MS-PBEl run on monoclinic C1 Ge3 O8 (C2) (remark: doubtful: it includes the strain energy of another functional's geometry) finished: formation energy = -1.4 eV per atom
DFT-HSE06 run on Y2RhSi (Amm2) finished: lowest optical phonon at the zone centre (negative if imaginary) = 97.53 cm⁻¹
DFT-r2SCAN run on Cr3Si-type Nb3Rh, biaxial ε_∥ = +2%, (111) plane finished: lattice constant a = 5.181 Å, density = 9.125 g/cm³, mean distance to the nearest neighbour = 2.658 Å, shortest distance from Rh to its first shell of neighbours = 2.860 Å, longest distance from Rh to its first shell of neighbours = 2.932 Å, strain normal to the (111) plane = -2.131 %; vs observed: unstrained Nb3Rh (A15, Pm-3n): a = 5.115 Å
DFT-r2SCAN run on tetragonal As1 In4 P2 Sb1 (P-42m) finished: lattice constant a = 6.115 Å, lattice constant c = 6.128 Å, density = 5.203 g/cm³, mean distance to the nearest neighbour = 2.623 Å
DFT-HSE06 run on Fr2NaAlF6 (Fm-3m) finished: lowest optical phonon at the zone centre (negative if imaginary) = 63.37 cm⁻¹
DFT-r2SCAN run on CaAu2GaAl (I-4m2) finished: density = 8.697 g/cm³, mean distance to the nearest neighbour = 2.722 Å, lattice constant a = 4.173 Å, mean distance from the Au site to its 5 nearest neighbours = 2.622 Å
PET-OMat-S (machine-learned potential) run on tetragonal Au1 Ba1 Cd3 (I4mm) finished: elastic constant C44 = 18.29 GPa, Poisson's ratio (Hill average) = 0.355, longitudinal speed of sound in a polycrystal = 2.775 km/s, transverse speed of sound in a polycrystal = 1.317 km/s, elastic Debye temperature = 145.3 K
AM05 run on MnPd3O6 (Cmmm) finished: magnetic moment = 0.4 μB per atom
DFT-PBEsol run on tetragonal F2 Rb1 (I4/mmm), under uniaxial strain of +2% in the [100] direction finished: density of states within about 0.2 eV of the Fermi level = 1.242 states/eV per atom, mean Fermi velocity = 1.523 10⁵ m/s, energy relative to the unstrained cell = 0.541 meV/atom, uniaxial stress, positive in tension = 0.544 GPa
vdW-DF run on SrZnSi2N4 (I-4) finished: electron effective mass = 0.35 electron masses
DFT-PBEsol run on orthorhombic Al1 Ni5 (Cmmm), under uniaxial strain of -1.5% in the [001] direction finished: density of states within about 0.2 eV of the Fermi level = 1.130 states/eV per atom, spin polarisation near the Fermi level = -43.15 %, largest spin moment on one atom = 0.293 μB, energy relative to the unstrained cell = 0.980 meV/atom, uniaxial stress, positive in tension = -2.002 GPa
DFT-PBEsol run on monoclinic Ac1 B1 Li2 S3 Se1 (Cm) finished: formation energy = -1.3 eV per atom
HISS run on trigonal Bi2 Ce1 Li3 (P-3m1), biaxial ε_∥ = -1.5%, (10-10) plane finished: volume = 24 Å³ per atom; vs observed: unstrained Bi2 Ce1 Li3 (P-3m1): volume = 23.63 Å³/atom (200 K, diffraction)
r²SCAN+D3(BJ)-ATM run on trigonal Al4 Ga4 Se7 Te1 (P3m1) finished: hole mass (harmonic mean over directions) = 0.285 m_e
DFT-r2SCAN run on orthorhombic ordered BaS0.2Se0.8 (Immm) (remark: doubtful) finished: electron effective mass = 0.43 electron masses
HISS run on GaP (I4mm) finished: volume = 18 Å³ per atom; vs observed: GaP (F-43m): volume = 20.24 Å³/atom (diffraction)
r²SCAN+D3(BJ) run on tetragonal Br2 Cs3 N6 Rb1 (P4) (remark: doubtful) finished: electron effective mass = 0.74 electron masses
rVV10 run on trigonal Hf1 S3 Se5 Zr3 (P3m1) finished: bulk modulus = 37 GPa
TASK run on orthorhombic Ba1 Ca1 O6 Pt2 (Amm2) (remark: doubtful) finished: electron effective mass = 1.27 electron masses
PET-MAD-S 1.6 (machine-learned potential) run on triclinic In3 P1 Se3 Te1 Zn1 (P1) finished: volume = 28 Å³ per atom
HSE12s+SOC run on tetragonal Ba2 O6 Sb1 Tl1 (I4/m), under 12 GPa finished: computed band gap = 2.5 eV
r²SCANh run on monoclinic S2 Se4 Sn2 Zr1 (C2/m) finished: computed band gap = 1.0 eV
TPSS run on cubic Mg1 Sr1 Tl2 (Fm-3m) finished: volume = 29 Å³ per atom
DFT-HSE06 run on AgIn5S4Se4 (P-42m) finished: computed band gap = 1.2 eV
DFT-r2SCAN run on tetragonal Al2 Pd4 Sc1 Ti1 (P4/mmm) finished: formation energy = -0.9 eV per atom
PET-OMat-S (machine-learned potential) run on tetragonal In3 Nb1 (I4/mmm) finished: formation energy = 0.1 eV per atom
DFT (LDA) run on HfSSe (P3m1), at 1 GPa finished: volume = 21 Å³ per atom
HSE06+BSE run on TiO2(B) (C2/m), +1.5% uniaxial strain along [001], other dimensions held finished: binding energy of the lowest direct exciton = 0.533 eV, energy of the lowest bright exciton = 3.995 eV, refractive index at 589 nm with excitons = 2.456; vs observed: TiO2 (P42/mnm): exciton binding = 0.004 eV (by wavelength-modulated optical absorption, on a single crystal); unstrained TiO2 (phase not stated): refractive index = 2.5 (white pigment)
DFT-PBEsol run on monoclinic As5 B2 Ga1 In2 (Cm) finished: formation energy = 0.1 eV per atom
DFT-HSE06 run on cubic Mg1 Pd1 Zn1 Zr1 (F-43m) finished: computed band gap = 0.0 eV
DFT-r2SCAN run on cubic Ca1 Cl3 Rb1 (Pm-3m) finished: computed smallest direct gap = 6.015 eV
PET-OMat-S (machine-learned potential) run on tetragonal Al3 Co2 Ti1 (P4/mmm) finished: shear modulus (Hill average) = 92.21 GPa, Young's modulus (Hill average) = 227.8 GPa, elastic constant C11 = 238.4 GPa, elastic constant C12 = 83.44 GPa, elastic constant C13 = 108.4 GPa, elastic constant C33 = 212.1 GPa